Simulation summary

Calculations on TaMoS3Se [P3m1, no. 156] with PBE+D3(BJ) yield a density of states within about 0.2 eV of the Fermi level of 0.428 states/eV per atom.
Calculations on BaPbSn2O6 [Amm2, no. 38] (-0.5% biaxial strain parallel to (001)) with PBEsol (remark: doubtful) yield a hole mass (harmonic mean over directions) of 1.397 m_e.
With PBEsol, we obtain for cubic pyrochlore Ca2Ta2O7 a density of 6.512 g/cm³, a mean distance to the nearest neighbour of 2.050 Å, a lattice constant a of 10.42 Å and a mean distance from the Ca site to its 2 nearest neighbours of 2.255 Å. Experimentally, it has a = 10.37 Å (diffraction).
With LDA, we obtain for CuAu-ordered InGaSb2 (+2% biaxial strain parallel to (001)) a volume of 31.3 Å³ per atom.
With PBE, we obtain for InGaAsSb [Pmm2] a formation energy of -0.17 eV per atom.
With PBEsol, we obtain for Co2Pt5NiSi8 [Cm, no. 8] (-1% [100] uniaxial strain) a density of states within about 0.4 eV of the Fermi level of 0.248 states/eV per atom, an energy relative to the unstrained cell of 0.886 meV/atom and a uniaxial stress, positive in tension of -2.061 GPa.
With GW (G0W0@PBE), we obtain for Ga3AlN4 [P3m1, no. 156] (-0.75% [0001] uniaxial strain) a theoretical smallest direct gap of 3.398 eV. When Ga3AlN4 (alloy, P63mc) is measured, the band gap is 3.95 eV (film, 106 nm, 300 K, spectroscopic ellipsometry).
With PBE, we obtain for rhombohedral Cr2Se3 (+1.2% biaxial strain parallel to (0001)) a magnetic moment of 1.20 μB per atom.